First-principles data

Experiment gives CaAl2 (Fd-3m) a bulk modulus of 47 GPa. At the PET-OMat-S (machine-learned potential) level, C15 CaAl2 (Fd-3m) shows a B0 of 54 GPa.
According to HSE06@PBE, H₄NF phase I (-1% isotropic strain within the (0001) plane) has a calculated band gap of 8.2 eV.
In experiments on Hf2S (P63/mmc), a = 3.377, c = 11.851 Å (powder, X-ray diffraction) and the density is 11 g/cm³ (x-ray). According to DFT-PBE, hexagonal Hf₂S (P6₃/mmc, No. 194) has a lattice parameter a of 3.382 angstrom, a lattice constant c of 11.79 angstrom, a calculated density of 11.06 g/cm^3, a mean nearest-neighbour distance of 2.628 angstrom, a shortest Hf–neighbor distance in the first coordination shell of 2.628 angstrom and a first-shell Hf bond distance (max.) of 2.628 angstrom.
At the GFN1-xTB (tight binding) level, trigonal In₃Ga₂AlN₆ (P3m1, No. 156) shows an average volume per atom of 15 A^3/atom.
At the WC level, hexagonal Li₂Ag (P6/mmm, No. 191) shows an average volume per atom of 16 A^3/atom.
At the MACE-MPA-0 (machine-learned potential) level, rhombohedral ordered In₀.₅Al₁.₅O₃ (R3, No. 146) shows a GH of 109.0 GPa, a modulus of elasticity (Hill average) of 277.2 GPa, a single-crystal elastic constant C11 of 382.7 GPa, a single-crystal elastic constant C12 of 153.5 GPa, a single-crystal elastic constant C13 of 105.4 GPa and a single-crystal elastic constant C33 of 338.7 GPa.
According to DFT-PBE, cubic PbTiO3 (Pm-3m) has a calculated band gap of 1.7 eV.
At the SevenNet-0+D3(BJ) (machine-learned potential) level, monoclinic ordered W₀.₅Mo₀.₅S₁.₅Se₀.₅ (Cm, No. 8) (-0.75% isotropic strain within the (100) plane) shows an average volume per atom of 18 A^3/atom.
At the DFT-PBEsol level, cubic AgCuNiBi (F-43m, No. 216) (in the AgCuNiSn lattice) shows an average DOS within approximately ±0.2 eV of the Fermi level of 0.334 states/eV per atom, a mean Fermi velocity ⟨vF⟩ of 6.722 10⁵ m/s and a largest atomic spin magnetic moment of 0.000 Bohr magnetons.
According to HSE06@PBE, a two-dimensional crystal of ordered InCl₀.₅Br₀.₅ (remark: doubtful) has an EA of 2.3 eV.
According to DFT-PBEsol, orthorhombic ordered Hf₀.₂₅Ti₁.₇₅N (Imm2, No. 44) has a first-shell N bond distance (max.) of 2.166 angstrom.
At the DFT-PBE level, trigonal InAlNSb (P3m1, No. 156) (remark: doubtful) shows a mean Fermi velocity ⟨vF⟩ of 3.863 10⁵ m/s.
At the r2SCAN+SOC level, rocksalt ScS (Fm-3m, No. 225) shows an average DOS within approximately ±0.2 eV of the Fermi level of 0.515 states/eV per atom and a mean Fermi velocity ⟨vF⟩ of 7.468 10⁵ m/s.
According to DFT-PBEsol, GaAlO3 (Cm) (+0.8% uniaxial strain along [001]) has a ΔE vs. the undeformed cell of 0.500 meV atom⁻¹ and a σ_uniaxial (tensile > 0) of 1.927 GPa.
According to HSEsol, a two-dimensional crystal of ordered InTe₀.₂₅S₀.₇₅ (in-plane strain: +3%, biaxial) (remark: doubtful) has an EA of 3.8 eV.
At the LAK level, α-quartz GeO₂ (P3₂21, No. 154) (remark: doubtful) shows a hole effective mass mh* harmonically averaged over directions of 5.318 m0.
At the MACE-MPA-0 (machine-learned potential) level, monoclinic AgInW₂O₈ (P2/c, No. 13) (-2.4% biaxial strain parallel to (001), zero out-of-plane strain) shows a ΔE vs. the undeformed cell of 9.258 meV atom⁻¹ and a ⟨σ∥⟩ (tension positive) of -5.057 GPa.
According to MACE-MPA-0 (machine-learned potential), rhombohedral NaNbN₂ (R-3m, No. 166) (+2% strain applied along the [1-100] axis) has a ΔE vs. the undeformed cell of 4.411 meV atom⁻¹ and a σ_uniaxial (tensile > 0) of 5.655 GPa.
At the DFT-PBEsol level, monoclinic Ti₄IrNi₃Si₄ (Pm, No. 6) shows an average volume per atom of 13 A^3/atom.
When MgLu (Pm-3m) is measured, the volume is 25.33 Å³/atom (diffraction). According to DFT-PBEsol, B2 MgLu (Pm-3m, No. 221) has an average volume per atom of 25 A^3/atom.
At the SevenNet-l3i5 (machine-learned potential) level, monoclinic HfZr₂GeO₈ (Pm, No. 6) shows an average volume per atom of 20 A^3/atom.
According to PBE+D3(BJ), trigonal NbWS₂Te₂ (P3m1, No. 156) (-1% strain applied along the [1-100] axis) has a lattice parameter a of 3.369 angstrom, a lattice constant c of 12.91 angstrom, a calculated density of 7.750 g/cm^3, a mean nearest-neighbour distance of 2.539 angstrom, a shortest Nb–neighbor distance in the first coordination shell of 2.432 angstrom and a first-shell Nb bond distance (max.) of 2.443 angstrom.
According to DFT-r2SCAN, monoclinic SnWO₅ (Cm, No. 8) (+1.5% isotropic strain within the (001) plane) has a me* of 1.70 m0.
At the CHGNet 0.3.0 (machine-learned potential) level, orthorhombic ordered Ge₀.₁₂₅Si₀.₈₇₅ (Amm2, No. 38) (+1% strain applied along the [001] axis) shows a frequency of the lowest Γ-point optical mode (negative values denote imaginary frequencies) of 96.16 1/cm.
In the lab, Cu (Fm-3m) shows a volume of 11.81 Å³/atom (diffraction). According to DFT-PBEsol, Cu has an average volume per atom of 11 A^3/atom.
According to GFN1-xTB (tight binding), GaAl2As3 (I-4m2) has a Debye temperature from elastic wave velocities of 303.3 K.
At the GLLB-SC level, tetragonal RuGa₃ (P4₂/mnm, No. 136) shows a me* of 0.77 m0.
At the PBE+D3(BJ) level, rhombohedral WVS₄ (R3m, No. 160) shows a calculated density of 5.990 g/cm^3, a mean nearest-neighbour distance of 2.372 angstrom, a lattice parameter a of 3.150 angstrom, a lattice constant c of 35.13 angstrom and a ⟨d⟩ from the V site to its 6 NNs of 2.341 angstrom.
At the DFT-PBEsol level, trigonal In₂AlAs₂Sb (P3m1, No. 156) (-1.6% isotropic strain within the (0001) plane) shows a lattice strain Δd/d0 of the (0001) planes of 1.012 %.
According to PET-OMat-S (machine-learned potential), hexagonal HfZrWC (P-6m2, No. 187) has an average volume per atom of 17 A^3/atom.
At the CHGNet 0.3.0 (machine-learned potential) level, rhombohedral ZnSiN₂ (R3m, No. 160) (-3% isotropic strain within the (0001) plane) shows a ΔE vs. the undeformed cell of 21.04 meV atom⁻¹ and a ⟨σ∥⟩ (tension positive) of -10.89 GPa.
According to GW (G₀W₀@PBEsol), rhombohedral NaYAsBr (R3m, No. 160) has a calculated band gap of 2.9 eV.